[r2SCAN meta-GGA] LiCaN (P4/nmm): calculated smallest direct gap = 1.73 eV
[HSE06 hybrid DFT] NaAcPo2 (I41/amd): calculated smallest direct gap = 2.10 eV, theoretical density = 6.99 g/cm^3, formation energy with respect to competing phases = 15 meV per atom
[HSE06 hybrid DFT] La₄Bi₂O₆(SO₄)Se₂ (Pc): calculated smallest direct gap = 1.24 eV
[r²SCANh] Sr₄Sb₂O (I4mm): calculated smallest direct gap = 1.90 eV, theoretical density = 4.73 g/cm^3
[HSE06 hybrid DFT] TaOF₃ (Imm2): calculated smallest direct gap = 5.09 eV
[HSE06 hybrid DFT] LaSi₂P₆ (Cmc2₁): calculated smallest direct gap = 1.44 eV
[HSE06 hybrid DFT] SiAsCl (Pmn2₁): calculated smallest direct gap = 2.80 eV
[HSE06 hybrid DFT] Tl₃IBr₂ (Cmcm): calculated smallest direct gap = 2.33 eV
[HSE06 hybrid DFT] CdP₂ (I4₁22): calculated smallest direct gap = 2.18 eV; vs expt.: CdP2 (P43212): band gap = 2.02 eV (single crystal, 293 K)
[HSE06 hybrid DFT] CsAlTiO4 (Imm2): calculated smallest direct gap = 5.84 eV
[HSE06 hybrid DFT] As₂Te₂IBr (P3m1): calculated smallest direct gap = 1.37 eV
[HSE06 hybrid DFT] Cs₂BaF₄ (I4/mmm): calculated smallest direct gap = 7.09 eV
[r²SCAN+U] Na₃CoF₆ (P2₁/c): calculated smallest direct gap = 2.53 eV
[HSE06 hybrid DFT] RbLiWO₄ (Pc): calculated smallest direct gap = 6.33 eV, calculated energy gap including spin-orbit interaction = 6.32 eV
[HSE06 hybrid DFT] Cs₂AgCl (R3̄m): calculated smallest direct gap = 2.36 eV
[HSE06 hybrid DFT] Ga2Si2O7 (C2/m): calculated smallest direct gap = 5.74 eV, theoretical density = 4.47 g/cm^3, formation energy with respect to competing phases = 75 meV per atom